Computed values

monoclinic HfTa3N6 (hafnium tantalum nitride) [P21/m, #11] by r2SCAN meta-GGA => magnetic moment 0.0 μB per atom
Ta8Al [I4/mmm] by DFT (PBEsol) => density 15.57 g/cm³, energy above competing phases 51 meV/atom, states at Fermi level 1.08 per eV per atom
(021)-oriented orthorhombic intermetallic Sr3Au2Zn3 surface [Cmcm, #63] by r2SCAN meta-GGA => work function 2.7 eV
monoclinic Mg2Cd2Te3S [C2, #5] by r2SCAN+rVV10 => magnetic moment 0.0 μB per atom
cubic ScHf3N4 (scandium hafnium nitride) [Pm-3m, #221], point defect O_i by r2SCAN meta-GGA => volume that one added O atom takes up 12.0 Å³, change of the cell's net moment with one O atom added 0.00 μB
α-gallium nitride, point defect Hg_Ga by the study of a defect (r2SCAN, against HSE06's band edges) => defect's formation energy in mid-gap, under the growth that favours it 4.82 eV
cupromolybdite (Cu3Mo2O9) by r2SCAN meta-GGA => shear modulus 29 GPa, Young's modulus 75 GPa
cubic Er4GeTe3 [Pm-3m, #221] by r2SCAN+rVV10 => density 8.67 g/cm³, states at Fermi level 0.305 per eV per atom
hexagonal HfTiB4 (hafnium titanium boride) [P6/mmm, #191], (10-12) surface by r2SCAN meta-GGA (remark: on (10−12), O next to Hf, H to B and Hf) => barrier to splitting adsorbed H2O in r2SCAN 0.28 eV, energy of H2O's fragments side by side in r2SCAN -1.90 eV, transition-state energy for splitting H2O in r2SCAN -0.599 eV
(101)-oriented ramsdellite-type titanium dioxide surface by r2SCAN meta-GGA => surface energy 0.7 J/m²; vs measured: TiO2 (rutile, P42/mnm): mean surface energy 2.2 J/m² (surface enthalpy)
tetragonal Ra8HfZr7O24 (radium hafnium zirconium oxide) [I4/mmm, #139] by r2SCAN meta-GGA => density 8.18 g/cm³, energy above competing phases 0 meV/atom, cohesive energy 6.68 eV/atom
cubic Pr7UN8 (praseodymium uranium nitride) [Fm-3m, #225] by r2SCAN+rVV10 => formation energy -1.6 eV per atom
kagome CoSn by DFT (PBEsol) => bulk modulus 146 GPa
orthorhombic intermetallic Mo3Rh4 [Immm, #71] by r2SCAN meta-GGA => density 11.52 g/cm³, energy above competing phases 44 meV/atom, cohesive energy 5.70 eV/atom, states at Fermi level 0.77 per eV per atom
tetragonal zinc cyanamide [I-42d, #122] by the study of doping limits (r2SCAN, against HSE06's band edges) => n-type doping limit below the conduction-band bottom 0.80 eV, p-type doping limit above the valence-band top 1.21 eV
orthorhombic tungsten digermanide [Pnma, #62] by r2SCAN meta-GGA => bulk modulus 185 GPa
cubic Sr6BiO8 (strontium bismuth oxide) [Fm-3m, #225] by r2SCAN meta-GGA (remark: the magnetic order is undecided) => magnetic moment 0.0 μB per atom
orthorhombic NdZn3As3 (neodymium zinc arsenide) [Ama2, #40] by r2SCAN meta-GGA => density 6.12 g/cm³, energy above competing phases -15 meV/atom
monoclinic Be2Sn2As3P [C2, #5] by HSE06 hybrid DFT => magnetic moment 0.0 μB per atom
trigonal intermetallic WIr11 [P-3m1, #164], spin-restricted by r2SCAN meta-GGA => volume 14 Å³ per atom
tetragonal LaNiGeN [P4/nmm, #129] by r2SCAN meta-GGA (remark: the magnetic order is undecided) => largest atomic moment 0.35 μB, magnetisation 0.00 T, size of the spin polarisation at Fermi level 0.00 %, lead of parallel spins over the best other order -3 meV per magnetic atom
Y7V8TcO32 [I-4] by r2SCAN meta-GGA (remark: the magnetic order is undecided) => largest atomic moment 2.49 μB, magnetisation 0.08 T, lead of parallel spins over the best other order 0.0 meV per magnetic atom
silver subfluoride (Ag2F) by rev-vdW-DF2 => volume 15 Å³ per atom; vs measured: volume 14.56 Å³/atom (diffraction)
BaCuBr3 [Pnma], (001) surface by r2SCAN+rVV10 => ionization energy 5.8 eV
hexagonal V12Al3C8 (vanadium aluminum carbide) [P63/mcm, #193], dilute Si dopant by DFT (PBEsol) => heat of solution of Si on C's site 2.61 eV, heat of solution of Si on C's site at saturation 3.90 eV, change of volume by one atom of Si on C's site 9.9 Å³
BiAuO2 [P21/m] by r2SCAN meta-GGA => energy of the cheapest swap of two unlike atoms 2.64 eV
monoclinic Pb7MgGa16Te16Se16 [C2, #5] by HSEsol => magnetic moment 0.0 μB per atom
monoclinic RbZr5S8 (rubidium zirconium sulfide) [C2/m, #12], (20-1) surface by r2SCAN meta-GGA => adsorption energy of H by r2SCAN 0.14 eV, adsorption energy of OH by r2SCAN -1.503 eV, adsorption energy of H less that of OH by r2SCAN 1.64 eV
orthorhombic intermetallic Y5Sn4 [Cmce, #64] by r2SCAN meta-GGA => magnetic moment 0.0 μB per atom
monoclinic lutetium tantalate [P2/c, #13], point defect Vac_O by the study of a defect (r2SCAN, against HSE06's band edges) => mid-gap formation energy of an O vacancy at the oxygen-poor limit -0.18 eV
Pd15AgSn4 [P4/mmm] by r2SCAN meta-GGA => shear modulus 42 GPa, Young's modulus 117 GPa
tetragonal YCu4Si3 (yttrium copper silicide) [P4/mmm, #123] by r2SCAN meta-GGA => spin polarisation of the current, negative for the minority spin 0.00 %, lowest plasma frequency of any direction 5.27 eV, highest plasma frequency of any direction 6.40 eV, resistivity times mean free path 11.9 10⁻¹⁶ Ω m², resistivity times mean free path, along the best axis 10.8 10⁻¹⁶ Ω m², resistivity times mean free path, along the worst axis 14.6 10⁻¹⁶ Ω m²